## Fe2B (I4/mcm), +1.2% biaxial strain in the (001) plane
TM results
net magnetization: 1.29 Bohr magnetons per atom
lab value: unstrained Fe2B (CuAl2 type, I4/mcm): saturation moment per atom = 1.27 μB

## CsTiI<sub>3</sub> (P6<sub>3</sub>/mmc, hexagonal), biaxially strained by +1% in the (10-10) plane
PBEsol results
net magnetization: 0.28 Bohr magnetons per atom

## GaAlO<sub>3</sub> (R3m, rhombohedral)
PBEsol results
single-crystal elastic constant C33: 376.8 GPa
single-crystal elastic constant C44: 113.8 GPa
Poisson's ratio (Voigt–Reuss–Hill average): 0.295
polycrystalline longitudinal sound velocity: 8.374 km/s
isotropic aggregate V<sub>S</sub>: 4.514 km/s
θ<sub>D</sub> from elastic constants: 706.2 K

## CoNiAl<sub>3</sub> (Imm2, orthorhombic), biaxially strained by -0.5% in the (100) plane
LDA results
near-Fermi-level density of states (DOS, window half-width ≈ 0.2 eV): 0.615 states/eV per atom

## Bi<sub>2</sub>Se (P-3m1, trigonal), strained +1.5% in shear between [11-20] and [1-100]
GFN1-xTB (tight binding) results
ΔE vs. the undeformed cell: 0.908 meV/atom
tangential stress: 0.677 GPa

## NbPd<sub>4</sub>Au<sub>3</sub> (I4/mmm, tetragonal)
r2SCAN results
formation energy from the elements: -0.26 eV/atom

## ordered W<sub>0.75</sub>Mo<sub>0.25</sub>N (Fmm2, orthorhombic)
PBEsol+DMFT results
largest long-lived d-shell local moment in the paramagnetic state: 0.130 μ_B
largest instantaneous d-shell magnetic moment: 1.709 μ_B
quasiparticle mass enhancement: 1.038

## Ba<sub>4</sub>PbSeI<sub>2</sub> (P2/m, monoclinic), biaxially strained by -4.5% in the (001) plane
HSE12s results
calculated E<sub>g</sub>: 0.00 eV

## Si3GeC2 (Cmc21), +1% uniaxial strain along [100], other dimensions held
HSE06 results
calculated E<sub>g</sub>: 1.75 eV

## EuPtGe3 (I4mm), +2.25% shear strain between [100] and [001]
PBEsol results
near-Fermi-level density of states (DOS, window half-width ≈ 0.2 eV): 0.786 states/eV per atom
spin polarization P close to the Fermi level: 59.04 %
maximum site-projected spin moment: 6.517 μ_B
ΔE vs. the undeformed cell: 1.148 meV/atom
tangential stress: 0.826 GPa

## Ba4CuAuBi2 (P4/mmm)
HSE06 results
density: 6.977 g/cm³
average nearest-neighbor distance ⟨d<sub>NN</sub>⟩: 3.619 Å
lattice parameter along the a axis: 5.909 Å
c-axis lattice parameter: 8.369 Å
⟨d<sub>NN</sub>⟩ (Bi site, 8-fold coordination): 3.620 Å

## Mn2IrZn2PtAl2 (P-4m2)
r2SCAN results
density: 10.04 g/cm³
average nearest-neighbor distance ⟨d<sub>NN</sub>⟩: 2.630 Å
lattice parameter along the a axis: 4.378 Å
c-axis lattice parameter: 5.884 Å
⟨d<sub>NN</sub>⟩ (Zn site, 8-fold coordination): 2.637 Å

## Li<sub>2</sub>TlGaSe<sub>4</sub> (Aem2, orthorhombic)
PBEsol results
remark: doubtful
hole effective mass (harmonic mean over directions): 0.690 m₀

## La<sub>2</sub>CoCuSi<sub>4</sub> (Amm2, orthorhombic)
PBEsol+SOC results
calculated E<sub>g</sub>: 0.00 eV

## Ta<sub>2</sub>MoPt (P4/mmm, tetragonal)
HSE06 results
lowest q = 0 optical phonon frequency ν<sub>opt</sub> (minus sign if imaginary): 107.4 cm⁻¹

## WCrNi6 (Pmm2), -1% uniaxial strain along [010]
SevenNet-0 (machine-learned potential) results
ΔE vs. the undeformed cell: 0.877 meV/atom
uniaxial stress (tension positive): -2.464 GPa

## Li<sub>4</sub>ZrS<sub>4</sub> (I-42m, tetragonal)
HSE06 results
calculated lowest direct band-gap energy E<sub>dir</sub>: 4.287 eV
median optical transition energy: 7.028 eV

## Mn<sub>5</sub>Ru (Amm2, orthorhombic)
WC results
near-Fermi-level density of states (DOS, window half-width ≈ 0.2 eV): 1.238 states/eV per atom

## Nb<sub>6</sub>MoPd (Pmmm, orthorhombic)
PET-OMAD-S (machine-learned potential) results
mean atomic volume: 16.9 Å³/atom

## La<sub>4</sub>Ti<sub>3</sub>O<sub>12</sub> (R-3, rhombohedral), biaxially strained by +1.6% in the (0001) plane
PBE0 results
calculated lowest direct band-gap energy E<sub>dir</sub>: 5.116 eV
lab value: unstrained La4Ti3O12 (R-3): band gap = 3.95 eV (powder, diffuse reflectance onset)

## Ni<sub>5</sub>Co<sub>2</sub>Pt<sub>4</sub> (Cm, monoclinic)
r2SCAN results
net magnetization: 0.87 Bohr magnetons per atom

## Zr<sub>2</sub>S<sub>3</sub> (C2/m, monoclinic)
SCAN results
mean atomic volume: 20.4 Å³/atom

## Ag6Si2O7 (P2/c), +3% uniaxial strain along [010]
HSE06 results
onset of the high-absorption region (α ≥ 10/μm): 2.855 eV
reflectivity at 589 nm: 15.70 %
index of refraction n for 589 nm light: 2.312
Im(ñ) at 589 nm: 0.046
index of refraction n for 193 nm light: 2.030
Im(ñ) at 193 nm: 0.777

## RhAgPtAl5 (P3m1)
PBEsol results
near-Fermi-level density of states (DOS, window half-width ≈ 0.2 eV): 0.206 states/eV per atom